Q: What does AM05 give for cubic H2La?
A: The net spin moment is 0.00 μ_B/atom.

Q: What does PBE+D3 give for B4W (space group P6_3/mmc)?
A: The G (polycrystalline average) is 225 GPa, the aggregate Young's modulus is 542 GPa, the Poisson's ratio (polycrystalline average) is 0.207, the elastic constant C11 is 580 GPa, the elastic constant C12 is 130 GPa and the elastic constant C13 is 105 GPa.

Task: estimate the optB88-vdW result for FeGeH6O6 (space group P1).
Answer: net spin moment 0.29 μ_B/atom

Task: estimate the SCAN result for OS6Sn2Sr2Zn (space group P-42_1m).
Answer: cell volume per atom 24.6 Å^3/atom

Task: estimate the HSE06 result for CsI3Sn (space group Pnma) (remark: it relaxed far from the starting structure).
Answer: cell volume per atom 48.0 Å^3/atom
Measurements on it find a volume of 43.59 Å³/atom (300 K, diffraction).

Q: What does revTPSS give for CdCl2-type Cl2Co (remark: it relaxed far from the starting structure)?
A: The cell volume per atom is 25.9 Å^3/atom.
In the lab, it shows a volume of 21.09 Å³/atom (diffraction).

Task: estimate the LDA result for alpha-MnMoO4 (remark: it relaxed far from the starting structure).
Answer: spin magnetic moment of Mn 3.43 μ_B

Q: What does AM05 give for pyrite-type P2Si?
A: The cell volume per atom is 15.3 Å^3/atom.
In the lab, it shows a volume of 15.36 Å³/atom (diffraction).

Task: estimate the PBEsol result for wurtzite ZnO (space group P63mc).
Answer: ε(0) 10.4
Measurements on ZnO (P63mc) find a static permittivity of 8.33.

Task: estimate the rVV10 result for α-AgGaO2 (space group R-3m).
Answer: a-axis lattice constant 3.047 Å and c-axis length 18.880 Å
As measured, it has a = 2.989, c = 18.534 Å (3-layer polytype, powder).

Task: estimate the vdW-DF3-opt2 result for tetragonal TlInTe2 (space group I4/mcm).
Answer: a-axis lattice constant 8.500 Å and c-axis length 7.224 Å
In the lab, it shows a = 8.494 Å.

Q: What does PBE0 give for Ti3GeC2 (space group P63/mmc)?
A: The elastic constant C33 is 367 GPa, the elastic constant C44 is 151 GPa and the elastic constant C66 is 133 GPa.

Q: What does PBE give for cubic CsSnCl3 (space group Pm-3m)?
A: The E_f is -1.49 eV per atom.

Task: estimate the LC-ωPBE result for double perovskite La2MgO6Ti (on the r2SCAN structure).
Answer: calculated E_gap 10.37 eV

Task: estimate the r2SCAN result for K2Mo3O10 (space group C2/c) (on the r2SCAN+rVV10 structure) (remark: of the electrons alone, at long wavelengths).
Answer: RI 1.80 and double refraction 0.0875

Q: What does r2SCAN give for BSb (space group F-43m)?
A: The calculated E_gap is 0.86 eV.

Task: estimate the RPA result for C15 LuFe2 (space group Fd-3m) (on the r2SCAN structure).
Answer: E_f -0.08 eV per atom

Task: estimate the HSE06 result for BiCuOSe (space group P4/nmm).
Answer: G (polycrystalline average) 37.0 GPa, aggregate Young's modulus 97.1 GPa, Poisson's ratio (polycrystalline average) 0.313, elastic constant C11 157 GPa, elastic constant C12 67.0 GPa and elastic constant C13 59.2 GPa
In experiments on it, the Young's modulus is 76.5 GPa (tetragonal, ZrSiCuAs type) and the Poisson's ratio is 0.25 (298 K).

Task: estimate the r2SCANh result for BaGd2O5Zn (space group Pnma).
Answer: E_f -3.10 eV per atom

Q: What does B3LYP give for Cr2N (space group P-31m) (remark: in its own antiferromagnetic order)?
A: The net spin moment is 0.00 μ_B/atom.

Task: estimate the PET-MAD (a learned potential that was trained on r2SCAN), at its own relaxed structure and not DFT's result for FHg (space group I4/mmm).
Answer: E_f -1.37 eV per atom
In experiments on it, the formation enthalpy is -485 kJ/mol for Hg2F2 (298 K).

Q: What does DD-r2SCANH with spin-orbit coupling give for ZnS2 (space group Pa-3) (on the r2SCAN structure)?
A: The calculated E_gap is 2.68 eV.
Experimentally, ZnS2 (Pa-3) has a band gap of 2.7 eV.

Q: What does PBEsol give for L12 IrMn3 (space group Pm-3m)?
A: The cell volume per atom is 11.9 Å^3/atom.

Task: estimate the OFR2 result for hcp Cd (space group P63/mmc).
Answer: a-axis lattice constant 2.934 Å and c-axis length 5.713 Å
As measured, it has a = 2.979, c = 5.618 Å.